Cs2PtC2 (space group P-3m1, No. 164); DFT (PBEsol) (remark: without LO-TO splitting); top zone-centre optical mode: 1797 cm^-1; vs observed: highest zone-centre phonon 1835 cm⁻¹ (powder, Raman)
cubic GeSe, +3% (001) biaxial strain; MACE-MPA-0 (machine-learned potential); strain-induced change in total energy: 19.75 meV atom⁻¹; average in-plane normal stress (+ tensile, − compressive): 4.285 GPa
Ge3Si3N8 (space group P-6, No. 174), -1.6% (0001) biaxial strain; HSE06@PBE; theoretical minimum direct band gap: 5.000 eV
chlorargyrite (AgCl); DFT (r2SCAN); mean atomic volume: 21.3 Å³/atom; vs observed: volume 21.33 Å³/atom (diffraction)